Computed values

Ag4Cu3Al in I4/mmm, +3.6% uniaxial strain along [001] by DFT (r2SCAN) → lattice parameter a 3.900 Å, c-axis length 15.66 Å, mass density 9.052 g/cc, average nearest-neighbor distance 2.741 Å, shortest bond length from Ag to its first coordination sphere 2.736 Å, distance from Ag to its farthest first-shell neighbor 2.782 Å
Mo2V7 in No. 12, at 2 GPa by DFT (r2SCAN) → lattice parameter a 9.484 Å, lattice constant b 3.019 Å, c-axis length 9.044 Å, mass density 7.402 g/cc, average nearest-neighbor distance 2.583 Å, shortest bond length from V to its first coordination sphere 2.570 Å
ReS3Se3W2 in No. 8 by DFT (LDA) → density of states N(E) averaged over approximately EF ± 0.2 eV 0.506 states/eV per atom
LaAgTiO4 in P4/nmm, at 9 GPa by PET-OMAD-S (machine-learned potential) → atomic volume 12.4 Å³/atom; vs lab value: LaAgTiO4 (P4/nmm) at ambient pressure: volume = 13.31 Å³/atom (diffraction)
gamma-GeMg2O4, at 10 GPa by HSE06+BSE → n(589 nm) with excitonic effects 1.817; vs lab value: GeMg2O4 (Fd-3m) at ambient pressure: refractive index = 1.769 (powder, at 589 nm, grain immersion in white light)
Al2CoNbW2 in No. 51 by hybrid DFT (HSE06) → enthalpy of formation 0.06 eV/atom
SnB2ZrO6 in R-3 by hybrid DFT (HSE06) → theoretical Eg^dir 4.651 eV
P6PdSr in No. 12 by PET-OMat-S (machine-learned potential) → lowest ω_opt(Γ) (< 0 if imaginary) 37.37 cm-1
PY in No. 225 by hybrid DFT (HSE06) → atomic volume 22.7 Å³/atom; vs lab value: volume = 22.57 Å³/atom (diffraction)
Fe2Sb3 in No. 167, +1.5% biaxial strain in the (0001) plane, other dimensions held by r2SCAN+rVV10 → density of states N(E) averaged over approximately EF ± 0.2 eV 0.656 states/eV per atom, spin polarization ratio near the Fermi energy -27.83 %, highest spin magnetic moment among all atomic sites 2.567 μB
BeCd3S2Te2 in No. 6 by DFT (r2SCAN) → atomic volume 26.9 Å³/atom
CF3I3Sn in No. 12 by HSE06+D3(BJ) → theoretical Eg^dir 2.815 eV
Fe3NiPt2 in No. 12, at 9 GPa by DFT-PBEsol → lattice parameter a 12.73 Å, lattice constant b 2.609 Å, c-axis length 4.449 Å, mass density 13.93 g/cc, average nearest-neighbor distance 2.512 Å
C5H5BrNO4Re in No. 2, at 2 GPa by rVV10 (remark: without LO-TO splitting) → highest optical phonon frequency at Γ 3248 cm-1
Cs2F6NaZn in No. 225 by hybrid DFT (HSE06) (remark: doubtful: the average over energy may be far from the value at the Fermi level itself, and can even change the other way) → density of states N(E) averaged over approximately EF ± 0.2 eV 0.850 states/eV per atom
SrMnZnP in P4/nmm by DFT-PBEsol → lattice parameter a 3.680 Å, c-axis length 11.57 Å, mass density 5.061 g/cc, average nearest-neighbor distance 2.542 Å
FeHfRuTi in No. 99 by TM (remark: doubtful) → mean carrier speed at the Fermi energy 3.311 10⁵ m/s
Al5As3NSb in No. 8 by DFT (r2SCAN) → enthalpy of formation -0.46 eV/atom
Ca2Te3Y in No. 164 by DFT-PBEsol → bulk modulus B 49 GPa
GeTe4Zn2 in No. 121 by DFT (LDA) → enthalpy of formation -0.12 eV/atom
CuNiRh4W2 in No. 129 by DFT (r2SCAN) → lattice parameter a 3.854 Å, c-axis length 14.61 Å, mass density 13.79 g/cc, average nearest-neighbor distance 2.654 Å
C6H2B2Cl2O4 in No. 2 by TASK → theoretical bandgap energy 4.19 eV
Au3Sb in No. 221 by revTPSS → enthalpy of formation 0.03 eV/atom
ordered Sn0.5Si0.5O2 in No. 216 by DFT (r2SCAN) → atomic volume 22.2 Å³/atom
NaCdCO3F in P-6m2 by SevenNet-0+D3(BJ) (machine-learned potential) (remark: without LO-TO splitting) → highest optical phonon frequency at Γ 1409 cm-1
BIn3N2P2 in No. 156, -3.6% biaxial strain in the (0001) plane by DFT-PBEsol → atomic volume 16.0 Å³/atom
AsMg2O6Y in No. 146, R3 order with 23% unlike pairs by DFT (LDA) (remark: doubtful: it includes the strain energy of another functional's geometry) → enthalpy of formation -2.75 eV/atom
CdCl2, sheet by DFT-PBEsol → theoretical bandgap energy 3.99 eV
GeMn2Se4 in No. 121 by DFT-PBEsol → lattice parameter a 5.519 Å, c-axis length 10.99 Å, mass density 4.945 g/cc, average nearest-neighbor distance 2.410 Å, shortest bond length from Ge to its first coordination sphere 2.396 Å, distance from Ge to its farthest first-shell neighbor 2.396 Å; vs lab value: GeMn2Se4 (orthorhombic): density = 5.062 g/cm³ (X-ray density from lattice parameters)
HfSnPtTe6 in Cm by DFT-PBEsol → atomic volume 28.4 Å³/atom
CuW5 in No. 123 by hybrid DFT (HSE06) → enthalpy of formation 0.28 eV/atom
GaNbPt in No. 189 by DFT-PBEsol → atomic volume 15.7 Å³/atom